{"formula": "Be2Si2C3", "sg": "I-4m2", "xc": "r2SCAN", "static relative permittivity": 12.6}
{"formula": "PdAu3Be4", "sg": "Im-3m", "xc": "r2SCAN", "mass density [g/cc]": 12.30, "energy relative to the most stable decomposition products [meV per atom]": 30, "energy of cohesion [eV per atom]": 3.91, "electronic density of states at the Fermi level N(E_F) [per eV per atom]": 0.25}
{"formula": "LiBaMgGaS4", "sg": "No. 82", "xc": "TASK", "calculated smallest vertical gap minus fundamental gap at the TASK level [eV]": 0.15}
{"formula": "(30-31) CoNi3 surface", "sg": "No. 194", "xc": "r2SCAN", "vacuum work function [eV]": 4.71}
{"formula": "ordered BeTe0.5Se0.5", "sg": "No. 122", "xc": "HSE06", "formation energy from the elements [eV per atom]": -0.69}
{"formula": "La2Cu3Al5", "sg": "No. 99", "xc": "r2SCAN", "total magnetic moment per atom [Bohr magnetons per atom]": 0.00}
{"formula": "BaTaVO6", "sg": "Pmc21", "xc": "r2SCAN+rVV10", "V/N [A^3/atom]": 12.9}
{"formula": "Be2Ge3O8", "sg": "No. 12", "xc": "HSE06", "calculated direct gap E_g^dir [eV]": 4.86}
{"formula": "Mn2SbTe", "sg": "P-6m2", "xc": "r2SCAN", "V/N [A^3/atom]": 23.4}
{"formula": "Ga3Al4", "sg": "R-3m", "case": "spin-orbit: if heavy", "xc": "r2SCAN", "ω_log (r2SCAN, with any SOC correction) [meV]": 15.3, "London magnetic penetration depth of the defect-free crystal (r2SCAN plus any SOC correction) [nm]": 26, "ξ_clean (r²SCAN, incl. spin-orbit coupling correction, if any) [nm]": 311, "relative width of the superconducting gap distribution on the Fermi surface in r2SCAN, with any spin-orbit coupling correction [%]": 41, "electron–phonon coupling constant times mean square phonon energy (r2SCAN, including any spin–orbit correction) [meV²]": 285}
{"formula": "(10-1) Cs2MgSnTe4 surface", "sg": "No. 15", "xc": "r2SCAN+rVV10", "surface energy γ [J/m²]": 0.25}
{"formula": "ZnGa2GeN4", "sg": "No. 31", "xc": "evGW0 from r2SCAN", "minimum direct band gap (evGW0) [eV]": 3.64, "experiment": "ZnGa2GeN4 (alloy, P63mc): band gap = 3.02 eV"}
{"formula": "AcNb2O6", "sg": "No. 123", "xc": "r2SCAN, from the optical spectrum", "plasma frequency ω_p of the free electrons [eV]": 2.98}
{"formula": "Ni4(SeO3)2ClF3", "sg": "No. 7", "xc": "r2SCAN", "bulk modulus [GPa]": 84}
{"formula": "(01-12) Tb2ScSe3 surface", "sg": "No. 164", "xc": "r2SCAN", "vacuum work function [eV]": 2.81}
{"formula": "(0001) Ca3Ga4C6 surface", "sg": "No. 191", "xc": "r2SCAN", "surface energy γ [J/m²]": 0.54}